Simulation summary

formula & symmetry & system & functional & result & expt. \\
\hline
monoclinic NaLiMo$_2$O$_4$ & C2/m, monoclinic & ε$_{biax}$ = +1.6% in the (100) plane & GGA-PBEsol & unit-cell parameter a 11.01 Å; lattice constant b 2.856 Å; c lattice constant 5.151 Å; volumetric mass density 5.915 g/cm^3; mean NN distance 2.099 Å; shortest O–X distance (X in the first shell) 2.053 Å & - \\
tetragonal PbZrO$_2$Se & P4/mmm, tetragonal & under 6 GPa & GGA-PBEsol & unit-cell parameter a 4.091 Å; c lattice constant 5.274 Å; volumetric mass density 7.704 g/cm^3; mean NN distance 2.333 Å; shortest Pb–X distance (X in the first shell) 2.892 Å; maximum first-shell Pb–neighbour separation r$_{max}$ 2.892 Å & - \\
trigonal TiSi$_3$C$_4$ & P3m1, trigonal & under 3 GPa & GGA-PBEsol & unit-cell parameter a 3.105 Å; c lattice constant 20.64 Å; volumetric mass density 3.472 g/cm^3; mean NN distance 1.899 Å; shortest Ti–X distance (X in the first shell) 1.954 Å; maximum first-shell Ti–neighbour separation r$_{max}$ 2.062 Å & - \\
paraelectric LiNbO$_3$ & - & under 12 GPa & GGA-PBEsol & unit-cell parameter a 5.074 Å; c lattice constant 13.32 Å; volumetric mass density 4.961 g/cm^3; mean NN distance 1.890 Å; shortest Nb–X distance (X in the first shell) 1.954 Å; maximum first-shell Nb–neighbour separation r$_{max}$ 1.954 Å & LiNbO3 (R-3c) at ambient pressure: a = 5.138, c = 13.499 Å (diffraction); LiNbO3 (trigonal, R3c) at ambient pressure: density 4.64 g/cm³ (X-ray density) \\
Ag2MnO3 & Cmc21 & - & PBE+U & unit-cell parameter a 10.12 Å; lattice constant b 6.221 Å; c lattice constant 5.677 Å & - \\
rhombohedral Si$_2$C$_3$ & R3m, rhombohedral & - & rev-vdW-DF2 & unit-cell parameter a 2.817 Å; c lattice constant 42.00 Å; volumetric mass density 3.183 g/cm^3; mean NN distance 1.742 Å & - \\
orthorhombic GdCrBi$_3$ & Pbcm, orthorhombic & - & PBE+U & unit-cell parameter a 13.12 Å; lattice constant b 6.506 Å; c lattice constant 6.392 Å & - \\
hexagonal LuPdIn & P-62m, hexagonal & ε$_{biax}$ = -2% in the (0001) plane & r²SCAN & unit-cell parameter a 7.474 Å; c lattice constant 3.812 Å; volumetric mass density 10.70 g/cm^3; mean NN distance 2.821 Å; shortest In–X distance (X in the first shell) 2.727 Å; maximum first-shell In–neighbour separation r$_{max}$ 2.801 Å & unstrained LuPdIn (Fe2P type, P-62m): a = 7.629, c = 3.684 Å \\
Sc2Ge3Te6 & R3m & - & rev-vdW-DF2 & unit-cell parameter a 4.087 Å; c lattice constant 64.97 Å; volumetric mass density 5.691 g/cm^3; mean NN distance 2.838 Å & - \\
GeBi$_2$Se$_2$Te$_2$ & - & freestanding sheet & GGA-PBE & unit-cell parameter a 4.221 Å; mean NN distance 2.931 Å; vertical distance between the top and bottom atoms 11.10 Å & - \\
rhombohedral Zn$_2$SnSiO$_6$ & R3, rhombohedral & ε$_{biax}$ = +2% in the (0001) plane & GGA-PBE & unit-cell parameter a 5.237 Å; c lattice constant 13.84 Å; volumetric mass density 5.661 g/cm^3; mean NN distance 1.907 Å; shortest Si–X distance (X in the first shell) 1.803 Å; maximum first-shell Si–neighbour separation r$_{max}$ 1.895 Å & - \\
hexagonal CoNi$_3$ & P6$_3$/mmc, hexagonal & - & r²SCAN & unit-cell parameter a 4.922 Å; c lattice constant 4.041 Å; volumetric mass density 9.207 g/cm^3; mean NN distance 2.458 Å & - \\
monoclinic W$_2$Mo$_2$S$_5$Te$_3$ & Cm, monoclinic & ε$_{biax}$ = -0.75% in the (010) plane & PBE+D3(BJ) & unit-cell parameter a 15.74 Å; lattice constant b 3.290 Å; c lattice constant 11.15 Å; volumetric mass density 7.432 g/cm^3; mean NN distance 2.472 Å; shortest Mo–X distance (X in the first shell) 2.398 Å & - \\
orthorhombic AgInBi & Imm2, orthorhombic & -2% [010] uniaxial strain & r²SCAN & unit-cell parameter a 3.217 Å; lattice constant b 4.279 Å; c lattice constant 10.89 Å; volumetric mass density 9.563 g/cm^3; mean NN distance 3.111 Å; shortest Bi–X distance (X in the first shell) 3.217 Å & - \\
ScHf2Nb & Pmm2 & -2% biaxial strain in the (001) plane & GGA-PBEsol & unit-cell parameter a 3.017 Å; lattice constant b 4.830 Å; c lattice constant 5.590 Å; volumetric mass density 10.09 g/cm^3; mean NN distance 2.950 Å; shortest Nb–X distance (X in the first shell) 2.916 Å & - \\
gamma-Ge3N4 & Fd-3m & - & GGA-PBE & unit-cell parameter a 8.314 Å; volumetric mass density 6.332 g/cm^3; mean NN distance 1.945 Å & a = 8.213 Å (powder, X-ray diffraction), density 6.57 g/cm³ (γ, spinel) \\
Ruddlesden–Popper KLaTiO$_4$ & - & ε$_{biax}$ = -2% in the (001) plane & GGA-PBEsol & unit-cell parameter a 3.742 Å; c lattice constant 13.75 Å; volumetric mass density 5.000 g/cm^3; mean NN distance 2.104 Å; shortest K–X distance (X in the first shell) 2.664 Å; maximum first-shell K–neighbour separation r$_{max}$ 2.785 Å & unstrained KLaTiO4 (P4/nmm): a = 3.841, c = 13.47 Å (298 K, diffraction) \\
Cd2SeTe & P-4m2 & - & GGA-PBE & unit-cell parameter a 4.540 Å; c lattice constant 6.394 Å; volumetric mass density 5.436 g/cm^3; mean NN distance 2.747 Å & - \\
monoclinic WMoS$_2$Se$_2$ & Cm, monoclinic & ε$_{biax}$ = -1.5% in the (100) plane & r2SCAN+D3(BJ) & unit-cell parameter a 12.99 Å; lattice constant b 3.188 Å; c lattice constant 11.03 Å; volumetric mass density 7.374 g/cm^3; mean NN distance 2.431 Å; shortest S–X distance (X in the first shell) 2.380 Å & - \\
monoclinic PdNi$_3$Si$_4$ & Pm, monoclinic & +2.4% [001] uniaxial strain & r²SCAN & unit-cell parameter a 5.253 Å; lattice constant b 3.297 Å; c lattice constant 5.893 Å; volumetric mass density 6.424 g/cm^3; mean NN distance 2.310 Å; shortest Ni–X distance (X in the first shell) 2.243 Å & - \\
trigonal Sn$_5$Ge$_3$Si$_4$ & P3m1, trigonal & - & GGA-PBEsol & unit-cell parameter a 4.181 Å; c lattice constant 20.94 Å; volumetric mass density 4.838 g/cm^3; mean NN distance 2.515 Å & - \\
hexagonal Co$_2$Ge & - & under 4.5 GPa & r²SCAN & unit-cell parameter a 3.935 Å; c lattice constant 4.904 Å; volumetric mass density 9.622 g/cm^3; mean NN distance 2.332 Å; mean first-shell distance ⟨R⟩ for the Co site 2.524 Å & Co2Ge (P63/mmc) at ambient pressure: a = 3.914, c = 5.004 Å (X-ray diffraction); Co2Ge (hexagonal, P63/mmc) at ambient pressure: density 8.91 g/cm³ \\
HfSnSe4 & P-3m1 & at 6 GPa & PBE+D3(BJ) & unit-cell parameter a 3.674 Å; c lattice constant 11.35 Å; volumetric mass density 7.672 g/cm^3; mean NN distance 2.654 Å; shortest Hf–X distance (X in the first shell) 2.645 Å; maximum first-shell Hf–neighbour separation r$_{max}$ 2.645 Å & - \\
tetragonal Mn$_2$As & P4/nmm, tetragonal & -2.4% [110] uniaxial strain & GGA-PBEsol & unit-cell parameter a 3.506 Å; c lattice constant 6.301 Å; volumetric mass density 7.928 g/cm^3; mean NN distance 2.402 Å; shortest Mn–X distance (X in the first shell) 2.396 Å; maximum first-shell Mn–neighbour separation r$_{max}$ 3.094 Å & unstrained Mn2As (Cu2Sb type, P4/nmm): a = 3.78, c = 6.25 Å \\
Re3B & Cmcm & -1.5% biaxial strain in the (001) plane & r²SCAN & unit-cell parameter a 2.857 Å; lattice constant b 9.211 Å; c lattice constant 7.403 Å; volumetric mass density 19.41 g/cm^3; mean NN distance 2.208 Å; shortest B–X distance (X in the first shell) 2.196 Å & Re3B (Cmcm): a = 2.89, b = 9.313, c = 7.258 Å (diffraction, on the paper's own axes); unstrained Re3B (orthorhombic, Cmcm): density 19.36 g/cm³ (theoretical density from lattice) \\
Ni6GeSi & P4/mmm & - & GGA-PBE & unit-cell parameter a 3.541 Å; c lattice constant 7.084 Å; volumetric mass density 8.465 g/cm^3; mean NN distance 2.478 Å; shortest Ni–X distance (X in the first shell) 2.470 Å; maximum first-shell Ni–neighbour separation r$_{max}$ 2.539 Å & - \\
orthorhombic HfGeO$_4$ & Cmmm, orthorhombic & ε$_{biax}$ = -0.8% in the (010) plane & GGA-PBEsol & unit-cell parameter a 6.447 Å; lattice constant b 6.638 Å; c lattice constant 3.019 Å; volumetric mass density 8.100 g/cm^3; mean NN distance 1.922 Å; shortest Ge–X distance (X in the first shell) 1.871 Å & - \\
tetragonal BaAl$_2$PbO$_6$ & P4/mmm, tetragonal & under 1.5 GPa & r²SCAN & unit-cell parameter a 3.844 Å; c lattice constant 7.478 Å; volumetric mass density 7.431 g/cm^3; mean NN distance 2.039 Å & - \\
rhombohedral PbCdSe$_2$ & R3m, rhombohedral & - & GGA-PBEsol & unit-cell parameter a 4.338 Å; c lattice constant 24.26 Å; volumetric mass density 6.018 g/cm^3; mean NN distance 2.710 Å & - \\
cubic CeO & Fm-3m, cubic & ε$_{biax}$ = -0.5% in the (111) plane & GGA-PBEsol & unit-cell parameter a 4.906 Å; volumetric mass density 8.784 g/cm^3; mean NN distance 2.453 Å; shortest O–X distance (X in the first shell) 2.453 Å; maximum first-shell O–neighbour separation r$_{max}$ 2.453 Å; strain along the (111) plane normal 0.508 % & unstrained CeO (Fm-3m): a = 5.089 Å (powder), density 7.9 g/cm³ \\
tetragonal NbVZn$_6$ & P4/mmm, tetragonal & ε$_{biax}$ = +3% in the (001) plane & GGA-PBE & unit-cell parameter a 4.000 Å; c lattice constant 7.504 Å; volumetric mass density 7.414 g/cm^3; mean NN distance 2.723 Å; shortest V–X distance (X in the first shell) 2.703 Å; maximum first-shell V–neighbour separation r$_{max}$ 2.829 Å & - \\
monoclinic CrPtS$_4$ & P2/m, monoclinic & -0.75% [001] uniaxial strain & rev-vdW-DF2 & unit-cell parameter a 5.019 Å; lattice constant b 3.505 Å; c lattice constant 5.948 Å; volumetric mass density 5.958 g/cm^3; mean NN distance 2.367 Å; shortest S–X distance (X in the first shell) 2.355 Å & - \\